First-principles data

## Cd₄Rb₃CsO₂Se₄ (P1)
DFT-HSE06 results
calculated bandgap: 2.40 eV

## HgCd₄S₄Se (R3m)
DFT-HSE06 results
calculated bandgap: 1.34 eV

## Ag₃AsO₄ (R3c)
DFT-HSE06 results
calculated bandgap: 1.39 eV
experiment: Ag3AsO4 (P-43n): band gap 1.55 eV (powder, diffuse reflectance)

## AgKSe (P4/nmm), (1 0 0) surface plane, 4.4 Å slab
r2SCAN+D3(BJ)-ATM results
calculated bandgap: 0.86 eV

## Zr₃HfS₈ (R-3m), 2D slab, layer count 3
HSE12 results
calculated bandgap: 2.10 eV

## NbMnRuGa (F-43m)
OFR2 results
calculated bandgap: 0.00 eV

## Al₂Fe₃Ti (P4/mmm), (1 1 0) surface plane, 12.2 Å slab
DFT-r2SCAN results
remark: doubtful
calculated bandgap: 0.00 eV

## Sn₄GeTe₅ (R-3m), (11-20) surface plane, 4.4 Å slab
HISS results
calculated bandgap: 1.10 eV

## Au₃InSr₂Ge₄ (P-4m2)
DFT-HSE06 results
calculated bandgap: 0.00 eV

## PbZnSe2 (P63mc), sheet, 1 layer
rev-vdW-DF2 results
calculated bandgap: 0.57 eV

## Ga₂ZnMg₆ (P-62m)
DFT-HSE06 results
calculated bandgap: 0.00 eV

## In3NSb2 (I-4m2)
DFT-HSE06 results
calculated bandgap: 0.00 eV

## InV₂ (I4/mmm), (1 0 0) surface plane, 7.9 Å slab
DFT-HSE06 results
calculated bandgap: 0.00 eV

## NiTiBaAs₂, (100)-oriented slab, approximately 12 Å thick, with Hf on the outermost Ti sites
DFT-HSE06 results
remark: doubtful
calculated bandgap: 0.56 eV

## PdRhLaSbAs, (100)-oriented slab, thickness ≈ 9 Å, indices referred to the ordered cell, Ir substituted for the outermost Rh
HSE03 results
calculated bandgap: 0.00 eV

## HfScP₂ (R-3m), (10-10) surface plane, 6.4 Å slab
DFT-HSE06 results
calculated bandgap: 0.00 eV

## SrCo4Ge6 (I-42m), (001) surface, 12.8 Å film
DFT-HSE06 results
calculated bandgap: 0.00 eV

## InAlGa₄Sc₂O₁₂ (C2)
DFT-PBEsol results
calculated bandgap: 2.72 eV

## Mo₄W₂Ta₂Ti (C2/m), (1 0 0) surface plane, 19.2 Å slab
DFT-HSE06 results
calculated bandgap: 0.00 eV

## CrW₄V₅ (P4/mmm), (1 1 0) surface plane, 8.5 Å slab
DFT-HSE06 results
calculated bandgap: 0.00 eV

## GaZnCuIr (I-4m2), (1 0 0) surface plane, 3.8 Å slab
r2SCAN+SOC results
calculated bandgap: 0.00 eV

## Co₄MgGe₆ (I-42m), (0 0 1) surface plane, 4.3 Å slab
DFT-HSE06 results
calculated bandgap: 0.00 eV

## Rh₃Ir₇ (C2/m), (1 0 0) surface plane, 13.5 Å slab
DFT-HSE06 results
calculated bandgap: 0.00 eV

## HgZnAu₂Zr₄ (Cmmm)
DFT-PBEsol results
calculated bandgap: 0.00 eV

## RuCo₃Sc₄C₈ (I-42m)
HISS results
calculated bandgap: 0.00 eV

## Au₂NiSc₃ (P-3m1), (10-10) surface plane, 12.1 Å slab
mTASK results
calculated bandgap: 0.00 eV

## Zn₂Ag₂Sr (P4/nmm), (1 0 0) surface plane, 6.7 Å slab
HISS results
calculated bandgap: 0.00 eV

## Ba2SrAu3In9 (Fmm2)
DFT-HSE06 results
calculated bandgap: 0.00 eV

## ZnCuMg₄ (I422), (1 0 0) surface plane, 9.8 Å slab
DFT-PBEsol results
calculated bandgap: 0.00 eV

## Rb2Co2NiS4 (Fmmm), (110) surface, 4.9 Å film
HSE12s results
calculated bandgap: 1.01 eV

## HgSb₂, (110)-oriented slab, approximately 10 Å thick, with P on the outermost Sb sites
DFT-HSE06 results
calculated bandgap: 0.00 eV

## SnIrHf, (110)-oriented slab, approximately 9 Å thick, with Co on the outermost Ir sites
DFT (LDA) results
calculated bandgap: 0.00 eV